- CuPt-ordered In₂SbAs: PET-OMAD-S (machine-learned potential) volume per atom 31.4 Å³/atom
- YIr2Si2 (I4/mmm): PET-OMat-S (machine-learned potential) volume per atom 16.6 Å³/atom; vs measured: YIr2Si2 (P4/nmm): volume = 16.12 Å³/atom (293 K, diffraction)
- monoclinic In₄Ga₂As₅P (Cm): GGA-PBEsol (remark: doubtful: it relaxed to a cell whose proportions differ from the given one's by over 8%) volume per atom 25.8 Å³/atom
- hexagonal Li₂AgP (P6₃/mmc): PET-OMAD-S (machine-learned potential) volume per atom 15.0 Å³/atom